[r2SCAN+D3(BJ)] ScSbSe3 (P21/m): volume = 26.2 Å³ per atom
[GFN1-xTB (tight binding)] niobium disulfide (NbS2) (R-3m): volume = 16.1 Å³ per atom
[HSE06+D3(BJ)] Zr3S5Te (P3m1), at 3 GPa: volume = 21.2 Å³ per atom
[DFT-HSE06] Co3PdC (Pm-3m): volume = 11.4 Å³ per atom
[HSE12s] AsTe2 (C2/m): volume = 28.8 Å³ per atom
[DFT-r2SCAN] Mg3BN3 (P4/mmm): volume = 10.7 Å³ per atom; vs experiment: Mg3BN3 (P63/mmc): volume = 12.46 Å³/atom (diffraction)
[DFT-PBEsol] Cs2TeBr4I2 (C2/m) (remark: doubtful: it relaxed to a cell whose proportions differ from the given one's by over 8%): volume = 38.5 Å³ per atom
[MACE-MPA-0 (machine-learned potential)] Ni6InSn5 (R32): volume = 17.7 Å³ per atom
[DFT-r2SCAN] Co2Ni3Ag (P4/mmm): volume = 11.8 Å³ per atom
[SOGGA11] Sr2AuP (Fm-3m): volume = 28.2 Å³ per atom
[DFT-HSE06] VB2 (R-3m), -0.8% uniaxial strain along [0001]: volume = 8.1 Å³ per atom; vs experiment: unstrained VB2 (P6/mmm): volume = 7.93 Å³/atom (295 K, diffraction)
[DFT-r2SCAN] BaCu2Al (R-3m), +0.75% uniaxial strain along [0001]: volume = 23.1 Å³ per atom
[BEEF-vdW] ZrNb3C2N2 (P3m1): volume = 11.7 Å³ per atom
[DFT-r2SCAN] La2Cu (Pnnm): volume = 32.0 Å³ per atom
[WC] lithium thioindate (LiInS2) (P-3m1): volume = 18.9 Å³ per atom; vs experiment: LiInS2 (Pna21): volume = 22.43 Å³/atom (diffraction)
[SevenNet-l3i5 (machine-learned potential)] TiPd7 (Fm-3m): volume = 15.4 Å³ per atom
[OFR2] MgYAg2 (P4/mmm): volume = 20.5 Å³ per atom
[SevenNet-0 (machine-learned potential)] Sc4S3O5 (Cm): volume = 16.6 Å³ per atom
[DFT-PBEsol] RbInSe (Cmcm), +1% uniaxial strain along [010]: volume = 33.1 Å³ per atom
[HSEsol] WTiSn2S8 (C2/m): volume = 21.6 Å³ per atom
[DFT-r2SCAN] ordered Ti0.25Hf0.25Zr0.5 (Cmmm): volume = 21.7 Å³ per atom
[DFT-PBEsol] distrontium cuprate (Sr2CuO3) (Immm), -2% biaxial strain in the (010) plane: volume = 13.8 Å³ per atom; vs experiment: unstrained Sr2CuO3 (Immm): volume = 14.54 Å³/atom (diffraction)
[DFT-r2SCAN] In3GaP3As (Cm): volume = 24.9 Å³ per atom
[HSEsol] Mg2Mn2S3Te (Pm): volume = 21.3 Å³ per atom
[vdW-DF3-opt1] indium vanadate (InVO4) (I41/a): volume = 10.9 Å³ per atom; vs experiment: InVO4 (Cmcm): volume = 13.53 Å³/atom (diffraction)
[PET-OMat-S (machine-learned potential)] BaSe (R3m): volume = 37.4 Å³ per atom; vs experiment: BaSe (Fm-3m): volume = 35.94 Å³/atom (diffraction)
[BEEF-vdW] TiPt2Se5Te (Cm), at 3 GPa: volume = 22.7 Å³ per atom
[WC] Zr3In (Pmmm): volume = 22.0 Å³ per atom; vs experiment: Zr3In (Pm-3m): volume = 22.18 Å³/atom (diffraction)
[rVV10] HfTiSe2Te2 (P3m1): volume = 27.1 Å³ per atom
[AM05] Ca2InGaN2 (P4mm), at 9 GPa: volume = 15.3 Å³ per atom
[PET-OMAD-S (machine-learned potential)] CuVN2 (R-3m): volume = 8.9 Å³ per atom
[SevenNet-l3i5+D3(BJ) (machine-learned potential)] Sc3H2FBr3I3 (Cm): volume = 22.0 Å³ per atom